| compound | space group | case | method | remark | net magnetization [μ_B/atom] | experiment |
|---|---|---|---|---|---|---|
| Fe2HgCd | Fm-3m | - | DFT (PBE) | not the ground state | 0.00 | - |
| GdCo5 | P6/mmm | -1.5% uniaxial strain along [0001] | LAK | - | 2.56 | unstrained GdCo5 (P6/mmm): saturation moment per atom = 0.2283 μB (low-temperature experimental moment) |
| KFeHf₂O₆ | Amm2 | - | PBE+U | - | 0.50 | - |
| Fe₆Co₅Ni | Pmmm | uniaxially strained by -1.6% along [010] | DFT (PBE) | - | 2.17 | - |
| Mg₇V | I4/mmm | -1.2% (110) biaxial strain | LAK | - | 0.00 | - |
| MnCoGe | P63/mmc | - | r2SCAN meta-GGA | - | 1.36 | saturation moment per atom = 0.92 μB (Ni2In type, approximate) |
| CsKCoF₅ | Cmcm | - | r2SCAN meta-GGA | - | 0.00 | - |
| LiFeF₄ | I4₁/amd | at a pressure of 7.5 GPa | DFT (PBE) | not the ground state | 0.83 | - |
| ZnMnS₂ | R3m | - | DFT-LDA | not the ground state | 1.24 | - |
| CrN | P6̄m2 | with the lattice vectors of MoN | TPSS | - | 0.46 | - |
| GdAg₂Zn₉ | P6₃/mmc | - | PBE+U | - | 0.61 | - |
| FeNiO₂ | P3m1 | - | AM05 | - | 1.46 | - |